Calculated properties

[optB88-vdW] C4H4I2ZnN2 in Imma: hole conductivity effective mass (directional harmonic mean) = 0.683 m0
[vdW-DF-C09] Ga4Al3As7 in R3 (remark: doubtful: the result may owe much to the strain of another method's geometry): hole conductivity effective mass (directional harmonic mean) = 0.151 m0
[PBEsol+D3(BJ)] β-acetonitrile (methyl cyanide), P = 2 GPa: hole conductivity effective mass (directional harmonic mean) = 1.289 m0
[vdW-DF2] silver indium diselenide in P42/m, uniaxial strain ∥ [100]: +1%: hole conductivity effective mass (directional harmonic mean) = 1.408 m0
[DFT-r2SCAN] La3CuPbS7 in P63: hole conductivity effective mass (directional harmonic mean) = 1.327 m0
[r2SCAN+D3(BJ)] C5H10N2Te2 in C2/c: hole conductivity effective mass (directional harmonic mean) = 1.004 m0
[DFT (LDA)] chalcopyrite magnesium germanium diarsenide, +2.4% isotropic strain within the (100) plane: hole conductivity effective mass (directional harmonic mean) = 0.113 m0
[DFT-PBEsol] Fe4Sb4Se3S in P1, P = 5 GPa (remark: doubtful): hole conductivity effective mass (directional harmonic mean) = 0.783 m0
[SCAN] lead(II) metasilicate in Pmmn (remark: doubtful): hole conductivity effective mass (directional harmonic mean) = 1.692 m0
[r2SCAN+SOC] Cs2InI5 in P4/mmm: hole conductivity effective mass (directional harmonic mean) = 0.924 m0
[SCAN+rVV10] titanium trisulphide in P21/m, +4.5% shear deformation between [010] and [001] (remark: doubtful): hole conductivity effective mass (directional harmonic mean) = 0.686 m0 [observed: unstrained TiS3 (P21/m): hole mass = 0.37 m_e (along a, nano-ARPES)]
[DFT-r2SCAN] ordered Sc0.5In0.5N in P3m1, uniaxial strain ∥ [0001]: -2.4%: hole conductivity effective mass (directional harmonic mean) = 0.620 m0, strain-induced change in total energy = 0.766 meV per atom, uniaxial stress (tension positive) = -0.488 GPa
[GFN1-xTB (tight binding)] SnGeSi4N8 in Pm, uniaxial strain ∥ [100]: -0.5%: hole conductivity effective mass (directional harmonic mean) = 2.452 m0, strain-induced change in total energy = 0.164 meV per atom, uniaxial stress (tension positive) = -0.897 GPa
[N12] Ge4SnSTe2Se2 in C2/m (remark: doubtful: the gap is so narrow that the bands may be inverted): hole conductivity effective mass (directional harmonic mean) = 0.089 m0
[DFT-r2SCAN] Sc3Ga2Al2N7 in R3m: hole conductivity effective mass (directional harmonic mean) = 0.609 m0
[DFT (LDA)] SrSbS4 in P-1, -1.5% isotropic strain within the (001) plane: hole conductivity effective mass (directional harmonic mean) = 1.087 m0